When cubic MnAl (space group Pm-3m, No. 221) is calculated with PBEsol, the cell parameter a is 2.915 Å, the density is 5.491 g/cm3, the mean nearest-neighbour distance is 2.525 Å, the minimum distance from Mn to its nearest neighbors is 2.525 Å and the largest Mn–ligand distance in the first coordination shell is 2.525 Å. In experiments on it, a = 2.98 Å (CsCl type). In experiments on MnAl (τ (L1_0), P4/mmm), the density is 5.2 g/cm³. We ran PBEsol on cubic SrMgGe (space group F-43m, No. 216) (using the CaMgGe cell parameters) and found that its calculated energy band gap is 0.8 eV. We ran revPBE on trigonal CdZnS2 (space group P3m1, No. 156) (+1.2% (10-10) biaxial strain) and found that its mh* (harmonic average over directions) is 0.522 m_e, its E(ε) − E(0) is 1.917 meV atom⁻¹ and its average in-plane normal stress (+ tensile, − compressive) is 1.064 GPa. We ran PBE0@PBE on SnSi3O8 (space group P2/m) and found that its calculated energy band gap is 5.7 eV. We ran LDA on hexagonal TaVN2 (space group P-6m2, No. 187) (P-6m2 atomic arrangement with 33% mixed pairs) (remark: doubtful: it includes the strain energy of another functional's geometry) and found that its enthalpy of formation is -1.3 eV per atom. We ran SevenNet-0+D3(BJ) (machine-learned potential) on hexagonal Y2OTe2 (space group P-6m2, No. 187) ([0001] axis strained uniaxially by -2%) and found that its cell volume per atom is 27 Å3/atom. When cubic CsPbBr3 (space group Pm-3m) (-1.5% uniaxial strain along [110]) is calculated with PBEsol, the density is 4.794 g/cm3, the mean nearest-neighbour distance is 3.159 Å, the minimum distance from Br to its nearest neighbors is 2.926 Å, the largest Br–ligand distance in the first coordination shell is 2.933 Å and the average Poisson strain is 0.588 %. Measurements on unstrained CsPbBr3 (orthorhombic, Pnma) find a density of 4.86 g/cm³. When stannite-type Cu2ZnSnS4 ([001] axis strained uniaxially by -1.6%) is calculated with PBEsol, the cell volume per atom is 19 Å3/atom. In experiments on unstrained Cu2ZnSnS4 (I-4), the volume is 20.02 Å³/atom (293 K, diffraction). When orthorhombic ScInAlN3 (space group Imm2, No. 44) is calculated with PBE, the calculated energy band gap is 1.9 eV. We ran PET-OMat-S (machine-learned potential) on orthorhombic Fe2CoPd2Ni3 (space group Pmm2, No. 25) and found that its cell volume per atom is 12 Å3/atom. We ran GFN1-xTB (tight binding) on Ti3GeO8 (space group P3m1) (+2% biaxial strain in the (11-20) plane, other dimensions held) (remark: doubtful) and found that its mh* (harmonic average over directions) is 2.437 m_e. When orthorhombic TiSiO4 (space group Cmmm, No. 65) (+1% (010) biaxial strain) is calculated with PBE (remark: without LO-TO splitting), the maximum zone-center phonon frequency (no LO-TO splitting) is 814 cm⁻¹.